DFT results

Compound & Space group & Case & Theory & Remark & Result & experiment \\
\hline
TiCo$_{2}$AsP & #164 & 2 + 2 superlattice & DFT-r2SCAN & - & volumetric mass density 6.605 g/cm3; mean nearest-neighbour (NN) spacing 2.266 Å; a-axis lattice constant 3.674 Å; c-axis lattice parameter 11.69 Å; average distance between P and its 4 nearest neighbours 2.177 Å; average distance between As and its 4 nearest neighbours 2.260 Å & - \\
Sc$_{4}$RuCu$_{2}$Ga & #166 & - & SevenNet-0 (machine-learned potential) & - & bulk elastic modulus 101 GPa & - \\
Pd$_{4}$NiCu$_{3}$ & #123 & - & SevenNet-0 (machine-learned potential) & doubtful: it relaxed to a cell whose proportions differ from the given one's by over 8% & second-order elastic constant C$_{11}$ 235.4 GPa; second-order elastic constant C$_{12}$ 84.81 GPa; second-order elastic constant C$_{13}$ 160.6 GPa; second-order elastic constant C$_{33}$ 190.5 GPa; second-order elastic constant C$_{44}$ 66.22 GPa & - \\
Ta$_{3}$Rh & #223 & - & DFT-r2SCAN & - & ΔE$_{f}$ -0.36 eV per atom & - \\
LaNb$_{2}$Si$_{2}$C & #123 & - & DFT-HSE06 & - & calculated band-gap energy 0.00 eV & - \\
Cd$_{2}$HfAlPd$_{4}$ & #123 & 1 + 1 superlattice & DFT-r2SCAN & - & mean density of states in a window of roughly ±0.4 eV centred on E$_{F}$ 0.430 states/eV per atom & - \\
PtMg3 & Pm-3m & - & TM & - & average volume per atom 17.4 Å^3/atom & PtMg3 (P63/mmc): volume = 18.87 Å³/atom (diffraction) \\
LaKF$_{4}$ & #123 & - & HSE03 & - & calculated band-gap energy 8.78 eV & - \\
Li$_{2}$Cd$_{2}$Ag & #83 & 1 + 1 superlattice & DFT (LDA) & - & mean density of states in a window of roughly ±0.4 eV centred on E$_{F}$ 0.317 states/eV per atom & - \\
PtPdFe3 & I4mm & - & HSE12 & - & calculated band-gap energy 0.00 eV & - \\
BaCoRhAsP & C222 & 1 + 1 superlattice & PET-OMat-S (machine-learned potential) & - & Voigt–Reuss–Hill shear modulus 28.80 GPa; Young's modulus E in the Hill approximation 75.48 GPa; ν$_{H}$ 0.310; longitudinal sound speed in the polycrystalline material 3.958 km/s; speed of sound (shear waves, polycrystal) 2.076 km/s; Debye temperature derived from elastic moduli 254.1 K & - \\
YSc$_{2}$Pd$_{3}$ & #123 & - & DFT-PBEsol & - & average volume per atom 18.5 Å^3/atom & - \\
PdCd$_{4}$Au$_{2}$ & #115 & - & DFT-r2SCAN & - & volumetric mass density 11.25 g/cm3; mean nearest-neighbour (NN) spacing 2.866 Å; a-axis lattice constant 4.044 Å; c-axis lattice parameter 8.572 Å; average distance between Cd and its 8 nearest neighbours 2.909 Å & - \\
Ta$_{4}$V$_{2}$FeRu & #123 & 1 + 1 superlattice & DFT-r2SCAN & - & net spin moment 0.04 Bohr magnetons per atom & - \\
RuBC & #25 & 1 + 1 superlattice & DFT-r2SCAN & - & calculated band-gap energy 0.00 eV & - \\
HfInN$_{2}$ & #123 & 3 + 3 superlattice & DFT-PBEsol & - & average volume per atom 12.1 Å^3/atom & - \\
Cr$_{2}$FeAl & #71 & - & DFT-r2SCAN & - & average volume per atom 11.3 Å^3/atom & - \\
ordered Mo$_{0.5}$W$_{0.5}$B$_{2}$ & #160 & 1 + 1 superlattice & MVS & - & mean density of states in a window of roughly ±0.4 eV centred on E$_{F}$ 0.278 states/eV per atom & - \\
Sc$_{4}$BC & #74 & 1 + 1 superlattice & AM05 & - & mean density of states in a window of roughly ±0.4 eV centred on E$_{F}$ 0.998 states/eV per atom & - \\
Ba$_{2}$CuO$_{3}$ & #71 & - & OFR2 & doubtful: it includes the strain energy of another functional's geometry & ΔE$_{f}$ -2.11 eV per atom & - \\
ScNbN$_{2}$ & #160 & - & PBEsol+DMFT & - & long-time d-shell moment in the paramagnet (maximum over sites) 0.000 μB; largest instantaneous d-electron local moment 1.569 μB & - \\
NaSrZnBi & #216 & - & PET-MAD-S 1.6 (machine-learned potential) & - & bulk elastic modulus 26 GPa & - \\
LuIrAl$_{2}$ & #63 & - & vdW-DF-C09 & - & calculated band-gap energy 0.00 eV & - \\
Ta$_{3}$Ru & #63 & - & DFT-r2SCAN & - & a-axis lattice constant 6.474 Å; b lattice parameter 9.065 Å; c-axis lattice parameter 4.554 Å; volumetric mass density 16.00 g/cm3; mean nearest-neighbour (NN) spacing 2.774 Å; average distance between Ru and its 8 nearest neighbours 2.782 Å & - \\